Computed values

Bi4I2Pd [I4/mcm, no. 140] | r²SCAN+rVV10 | E_f: -0.2 eV/atom
PbS19Sn2Zn19 [P3m1, no. 156] | r2SCAN meta-GGA | E_f: -0.9 eV/atom
Bi2F7Rb [Pmmn, no. 59] | r2SCAN meta-GGA | E_f: -2.7 eV/atom
AsBiK2Sn2 [Pmn21, no. 31] | r2SCAN meta-GGA | E_f: -0.4 eV/atom
Pd5AlI2 [I4/mmm] | r²SCAN+rVV10 | E_f: -0.4 eV/atom
β-Li3PO4 [Pmn21] | r2SCAN meta-GGA | E_f: -2.6 eV/atom; vs observed: formation enthalpy -2096 kJ/mol (powder, 298.15 K, evaluated thermochemical data)
Ag2Sr3 [R-3, no. 148] | r²SCAN+rVV10 | E_f: -0.2 eV/atom
Cl2MgO4 [C2, no. 5] | r2SCAN meta-GGA | E_f: -0.6 eV/atom
Li3NbO4 [P-43m, no. 215] | r2SCAN meta-GGA | E_f: -2.6 eV/atom
rock-salt AsLa | r²SCAN+rVV10 | E_f: -1.8 eV/atom; vs observed: formation enthalpy -73 kcal/mol (NaCl structure)
ClF5RbSb [Cmcm, no. 63] | r2SCAN meta-GGA | E_f: -2.5 eV/atom
CLa2O [R-3m, no. 166] | r2SCAN meta-GGA | E_f: -1.6 eV/atom
Hf7Zn [Cmm2, no. 35] | r2SCAN meta-GGA | E_f: 0.0 eV/atom
B4RuU [Cmmm, no. 65] | r2SCAN meta-GGA | E_f: -0.6 eV/atom
CuRbTe [Cmcm, no. 63] | r²SCAN+rVV10 | E_f: -0.6 eV/atom
N3Na [R-3m, no. 166] | r2SCAN meta-GGA | E_f: -0.1 eV/atom; vs observed: formation enthalpy 5.1 kcal/mol